| compound | space group | system | method | remark | result | experimental value |
|---|---|---|---|---|---|---|
| Fr₄P₂Zn | No. 166 | - | PET-MAD-S 1.6 (machine-learned potential) | - | formation enthalpy -0.43 eV per atom | - |
| TaWMo2P4 | Fmm2 | - | PBEsol | - | lowest ω_opt(Γ) (< 0 if imaginary) 107.9 cm-1; λ_e-ph 0.273; average distance an electron travels between collisions at 300 K 8.527 nm | - |
| AlN₇Sc₆ | No. 71 | - | MVS | doubtful | CBM effective mass 0.27 m_e | - |
| C₄MoTa₂V | No. 25 | - | WC | - | electronic DOS in a window of about ±0.2 eV centered on the Fermi energy 0.773 states/eV per atom | - |
| F₆Rb₂Zn | No. 225 | - | r2SCAN | - | lowest ω_opt(Γ) (< 0 if imaginary) 87.63 cm-1 | - |
| Si₃Y₄Zn | No. 123 | - | BLYP | - | formation enthalpy -0.40 eV per atom | - |
| Ta₂W | No. 2 | - | r2SCAN | - | mass per unit volume 17.56 g/cm3; mean nearest-neighbour (NN) spacing 2.768 Å; lattice constant a 2.839 Å; b-axis length 5.370 Å; c lattice constant 7.083 Å; mean distance between the tantalum site and the 8 closest atoms 2.823 Å | - |
| Al₃As₃InSb | No. 156 | - | PBEsol | - | harmonic mean of the directional hole effective masses 0.195 m_e; VRH shear modulus G 31.36 GPa; Young's modulus (Voigt–Reuss–Hill average) 80.50 GPa; elastic stiffness coefficient c11 107.5 GPa; elastic stiffness coefficient c12 43.00 GPa | - |
| GeSbScSe₄ | No. 160 | - | MS2 | doubtful: it includes the strain energy of another functional's geometry | formation enthalpy -0.74 eV per atom | - |
| Os3RuSe8 | R-3 | - | r2SCAN | - | atomic volume 17.8 Å³/atom | - |
| Li₄Sb₂Sr | No. 166 | - | PBEsol | - | CBM effective mass 0.35 m_e | - |
| Al₂GaN₃ | No. 71 | under 6 GPa | r2SCAN+D3(BJ) | - | calculated E_g (direct) 3.786 eV | Al2GaN3 (alloy, P63mc): band gap = 4.87 eV (film, optical transmittance and reflectance) |
| Y4MoAl3 | I4/mmm | on the lattice of Sc4MoAl3 | HSE06 | - | calculated energy band gap 0.00 eV | - |
| F₂O | No. 141 | - | rVV10 | - | calculated energy band gap 2.40 eV | - |
| Ge₃Ti | No. 139 | - | WC | - | electronic DOS in a window of about ±0.2 eV centered on the Fermi energy 0.611 states/eV per atom; mean Fermi speed 4.596 10⁵ m/s | - |
| GaInN₂ | No. 8 | - | GFN1-xTB (tight binding) | - | atomic volume 14.9 Å³/atom | - |
| HgPtTi | No. 129 | [100], [001] shear strain component = +2.4% | HSE06 | without LO-TO splitting | maximum zone-center phonon frequency (no LO-TO splitting) 266 cm-1 | - |
| MoSi₂Ti | No. 71 | - | AM05 | doubtful: it includes the strain energy of another functional's geometry | formation enthalpy -0.46 eV per atom | - |
| C₂MoTa₂W | No. 156 | - | MS-B86bl | - | electronic DOS in a window of about ±0.2 eV centered on the Fermi energy 0.365 states/eV per atom | - |
| LaYO2BrI | Imm2 | - | r2SCAN+D3(BJ) | - | harmonic mean of the directional hole effective masses 0.866 m_e; highest zone-center phonon frequency of the computed cell 571.0 cm-1; ΔE_mix vs. P4mm Y₂O₂BrI and P4mm La₂O₂BrI 13.34 meV/atom | - |
| Hf₅S₃Se₅Te₂ | No. 156 | (0001)-plane biaxial strain: +3% | rVV10 | without LO-TO splitting | maximum zone-center phonon frequency (no LO-TO splitting) 279 cm-1 | - |
| Mg₄O₆SnZn | No. 164 | - | HSE06 | - | calculated energy band gap 0.85 eV | - |
| Cl₅Cs₂In | No. 107 | - | PBEsol | - | calculated E_g (direct) 3.539 eV | - |
| AgKSSeZn | No. 2 | lattice parameters set to KAgCdSeS values | r2SCAN | without LO-TO splitting | maximum zone-center phonon frequency (no LO-TO splitting) 339 cm-1 | - |
| CdSSeTe₄Zn₅ | No. 8 | - | HSE06 | - | atomic volume 27.3 Å³/atom | - |
| AsBCa₃O₃ | No. 194 | - | r2SCAN | - | static ε_r 12.9 | - |
| Ag₂Al₃Ti | No. 6 | lattice parameters set to TiCu₂Al₃ values | r2SCAN | - | electronic DOS in a window of about ±0.2 eV centered on the Fermi energy 0.322 states/eV per atom; ħω_p (directional average) 4.674 eV; direction-averaged ρλ 15.36 10⁻¹⁶ Ω m² | - |
| ClInLa₂S₄ | No. 12 | - | mBEEF | - | CBM effective mass 0.30 m_e | - |
| AlIn₃Sb₄ | No. 25 | - | PBEsol | doubtful: the gap is so narrow that the bands may be crossed or inverted | calculated energy band gap 0.05 eV | - |
| Cl₅Cs₂ISi | No. 107 | - | PET-MAD-S 1.6+D3(BJ) (machine-learned potential) | - | elastic stiffness coefficient c44 9.82 GPa; Hill-averaged Poisson ratio 0.253; longitudinal sound speed in the polycrystalline material 2.575 km s⁻¹; aggregate shear-wave velocity V_S 1.480 km s⁻¹; θ_D^el 155.4 K | - |
| Ba4N2HI | R-3m | - | optB88-vdW | without LO-TO splitting | maximum zone-center phonon frequency (no LO-TO splitting) 707 cm-1 | - |
| CaLiS₃Y | No. 12 | - | PBEsol | - | formation enthalpy -1.99 eV per atom | - |